Calculated properties

| formula | symmetry | system | observed | functional | remark | average volume per atom [Å3/atom] |
|---|---|---|---|---|---|---|
| TiRhAl4 | Cmmm | - | - | r2SCAN+SOC | - | 18.3 |
| vacancy-ordered double perovskite cesium tellurium iodide | - | - | - | PET-MAD-S 1.6 (machine-learned potential) | - | 46.2 |
| ceria (CeO2) | Fm-3m | +2.4% uniaxial strain along [110] | unstrained CeO2 (Fm-3m): volume 13.18 Å³/atom (298 K, diffraction) | PET-OMat-S (machine-learned potential) | - | 13.7 |
| GeVW | P4/nmm | - | - | PBEsol | - | 14.3 |
| BeMgZn2Te4 | P-42m | - | - | HSE06 | - | 28.3 |
| RhW | Pmma | - | - | r2SCAN+SOC | - | 14.6 |
| HfSSe | P3m1 | - | - | PET-MAD-S 1.6+D3(BJ) (machine-learned potential) | - | 23.6 |
| AlGeO3 | P-31m | at 2.5 GPa | - | PET-MAD-S 1.6 (machine-learned potential) | - | 11.5 |
| NbRh5 | Cmmm | +1.2% biaxial strain in the (001) plane | - | r2SCAN | - | 14.4 |
| BaMg4Sr3 | Im-3m | - | - | PBEsol | - | 36.2 |
| Ca2IrNiO6 | I4/m | - | - | HSE06 | doubtful: the run may have ended in a false, metastable or unconverged electronic or spin state | 11.0 |
| Br4HgLi2 | I-42m | at 0.5 GPa | - | r2SCAN | - | 28.2 |
| Ag2Al | P-62m | - | - | optB88-vdW | - | 17.2 |
| CuAu-ordered copper gallium sulfide | P-4m2 | - | CuGaS2 (I-42d): volume 18.72 Å³/atom (diffraction) | PET-OMAD-S (machine-learned potential) | - | 18.3 |
| IrLa2 | Pnnm | - | - | PBEsol | - | 32.1 |
| zinc-blende GeSi | - | - | - | GFN1-xTB (tight binding) | - | 23.1 |
| anti-CdI2-type Ti2O | P-3m1 | -1% uniaxial strain along [1-100] | - | r2SCAN | - | 12.0 |
| cubic antiperovskite Mg3NSb | - | - | - | LDA | - | 15.8 |
| CaIr2Zr2 | Fmmm | - | - | r2SCAN+SOC | - | 22.4 |
| GaAl2N2P | P3m1 | -0.75% uniaxial strain along [11-20] | - | LDA | - | 13.3 |
| brookite titanium dioxide | Pbca | +0.8% uniaxial strain along [001] | unstrained TiO2 (Pbca): volume 10.72 Å³/atom (diffraction) | GFN1-xTB (tight binding) | - | 9.6 |
| Pb4Se3Te | Cmmm | - | - | HSE06 | - | 30.7 |
| CrN3Sc2 | C2/m | - | - | PBEsol | - | 10.2 |
| AlHf4InNb4 | Cmmm | - | - | PET-OMat-S (machine-learned potential) | - | 19.9 |